DFT results

According to vdW-DF-cx, Pb3Bi2S6 in Cmcm has a K_0 of 56 GPa. According to r2SCAN+D3, rock-salt KBr in Fm-3m has a K_0 of 17 GPa. In the lab, it shows a bulk modulus of 15.1 GPa (rock salt, single crystal, from stiffness constants). According to vdW-DF3-opt2, Reuss's bound, as under hydrostatic pressure, orthorhombic Cu3YBa2O7 has a K_0 of 121 GPa. Experimentally, it has a bulk modulus of 72.5 GPa (200 K, bulk YBCO with microcracks). At the rVV10 level, strontianite (SrCO3) shows a K_0 of 65 GPa. Measurements on SrCO3 (Pnma) find a bulk modulus of 58 GPa (strontianite, diamond-anvil direct volume measurement). According to B3LYP, rock-salt EuTe in Fm-3m has a K_0 of 32 GPa. When it is measured, the bulk modulus is 40 GPa (high-pressure compression). At the PET-OMat, Reuss's bound at 300 K, on a structure that the potential relaxed and DFT didn't level, Sr in Fm-3m, No. 225 shows a K_0 of 11 GPa. Measurements on it find a bulk modulus of 12.1 GPa (isothermal, piston-cylinder compression). According to r2SCAN+rVV10, η-Ni2Ti4O has a K_0 of 177 GPa. According to GGA-PBE, skutterudite IrAs3 has a K_0 of 129 GPa. Measurements on it find a bulk modulus of 150 GPa (skutterudite). At the MS2, Reuss's bound, as under hydrostatic pressure level, thenardite-type Cd2SiO4 shows a K_0 of 120 GPa. Experimentally, it has a bulk modulus of 119.2 GPa (single crystal, 298 K, single-crystal X-ray diffraction in a diamond-anvil cell to 9.51 GPa). At the r²SCAN level, α-MoSi2 in I4/mmm, No. 139 shows a K_0 of 220 GPa. In the lab, it shows a bulk modulus of 210 GPa. According to BEEF-vdW, chalcopyrite ZnGeP2 in I-42d, No. 122 has a K_0 of 71 GPa. In the lab, it shows a bulk modulus of 79 GPa (energy-dispersive x-ray diffraction in a diamond anvil cell). At the rev-vdW-DF2 level, Na3Li(SO4)2·6H2O in R3c shows a K_0 of 33 GPa. At the PET-OMAD, Reuss's bound at 300 K, on a structure that the potential relaxed and DFT didn't level, gamma-Ge3N4 in Fd-3m shows a K_0 of 220 GPa. Experimentally, it has a bulk modulus of 322 GPa (laser ultrasonics). According to r²SCAN, scheelite-type ZrGeO4 has a K_0 of 226 GPa. In experiments on it, the bulk modulus is 238 GPa. According to r²SCAN, alunite (KAl3S2O14H6) has a K_0 of 64 GPa. At the HSEsol level, cubic SnMg2 shows a K_0 of 48 GPa. As measured, it has a bulk modulus of 41 GPa. At the revPBE level, AlB2-type ZrB2 shows a K_0 of 232 GPa. In the lab, it shows a bulk modulus of 215 GPa (AlB2 type). According to PET-OMat, Reuss's bound at 300 K, on a structure that the potential relaxed and DFT didn't, CsCl-type CoTi has a K_0 of 147 GPa. Measurements on CoTi (Pm-3m) find a bulk modulus of 154 GPa. According to rVV10, marshite (CuI) has a K_0 of 42 GPa. Measurements on it find a bulk modulus of 35.5 GPa. According to r2SCAN0, PdH in Fm-3m has a K_0 of 195 GPa. In experiments on PdH (Fm-3m), the bulk modulus is 130 GPa (298 K, DAC XRD compression). At the revPBE+D3 level, SnHf2C MAX phase in P63/mmc, No. 194 shows a K_0 of 152 GPa. In experiments on it, the bulk modulus is 169 GPa (MAX phase). According to r2SCAN, Reuss's bound, as under hydrostatic pressure, rhombohedral Bi in R-3m has a K_0 of 24 GPa. As measured, it has a bulk modulus of 31.5 GPa (I). According to r2SCAN0, alpha-Ti in P63/mmc, No. 194 has a K_0 of 133 GPa. As measured, it has a bulk modulus of 109.4 GPa (isothermal, piston-cylinder compression). According to RPBE, LiH in Fm-3m has a K_0 of 34 GPa. In the lab, LiH (Fm-3m) shows a bulk modulus of 32.35 GPa (single crystal, 298 K, 7Li isotope, adiabatic). According to revTPSS, Nb in Im-3m, No. 229 has a K_0 of 182 GPa. As measured, Nb (Im-3m) has a bulk modulus of 171.62 GPa (298 K). According to revPBE, antifluorite Na2S in Fm-3m has a K_0 of 25 GPa. Measurements on it find a bulk modulus of 49.4 GPa (antifluorite). According to optB88-vdW, bixbyite Sc2O3 has a K_0 of 174 GPa. In the lab, Sc2O3 (Ia-3) shows a bulk modulus of 154 GPa. According to r2SCAN, Reuss's bound, as under hydrostatic pressure, Ca2CuO3 in Immm has a K_0 of 120 GPa. At the r2SCAN+D3 level, NdScO3 in Pnma shows a K_0 of 178 GPa. According to HSE06+D3, rutile-type NiF2 (remark: D3 may have made this false) has a K_0 of 124 GPa. Experimentally, it has a bulk modulus of 120.7 GPa (adiabatic). At the r2SCAN0 level, C in Fd-3m shows a K_0 of 479 GPa. When it is measured, the bulk modulus is 444 GPa (diamond, 298 K, isothermal, Reuss, from equation of state). According to SCAN, chalcopyrite AgGaS2 in I-42d has a K_0 of 70 GPa. As measured, it has a bulk modulus of 67 GPa (chalcopyrite).